Q: What does r2SCAN+D3 give for D022 VAl3?
A: The volume is 14.2 Å3/atom.

Task: estimate the B3LYP result for CsYZnSe3 in Cmcm, No. 63.
Answer: volume 32.6 Å3/atom
In experiments on it, the volume is 29.82 Å³/atom (153 K, diffraction).

Task: estimate the optB88-vdW result for Heusler Ru2HfSn.
Answer: volume 16.7 Å3/atom

Q: What does PET-OMATPES (a learned potential that was trained on r2SCAN), at its own relaxed structure and not DFT's give for TiMn2 Laves phase?
A: The volume is 14.4 Å3/atom.
Experimentally, it has a volume of 13.38 Å³/atom (diffraction).

Q: What does revPBE+D3 give for Heusler Pd2HfAl in Fm-3m?
A: The volume is 15.8 Å3/atom.

Q: What does DFT-HSE06 give for NiB in Cmcm?
A: The volume is 7.8 Å3/atom.
Experimentally, it has a volume of 8.02 Å³/atom (diffraction).

Task: estimate the MS2 result for Bi2ZnB2O7 in Pba2.
Answer: volume 12.1 Å3/atom
In experiments on Bi2ZnB2O7 (Pba2), the volume is 12.13 Å³/atom (293 K, diffraction).

Q: What does rVV10 give for Pb4V2O4(Se2O5)(SeO3)4 in Fdd2, No. 43?
A: The volume is 15.3 Å3/atom.
Experimentally, it has a volume of 15.07 Å³/atom (296 K, diffraction).

Q: What does vdW-DF-cx give for V4O7 in P-1?
A: The volume is 9.9 Å3/atom.
As measured, V4O7 (P-1) has a volume of 10.04 Å³/atom (diffraction).

Task: estimate the vdW-DF2 result for claudetite (As2O3).
Answer: volume 17.8 Å3/atom
When it is measured, the volume is 15.41 Å³/atom (diffraction).

Task: estimate the vdW-DF2 result for xenotime YPO4 in I41/amd, No. 141.
Answer: volume 12.6 Å3/atom
Measurements on it find a volume of 11.87 Å³/atom (diffraction).

Q: What does r2SCAN0 give for ScSI in Pmmn?
A: The volume is 31.0 Å3/atom.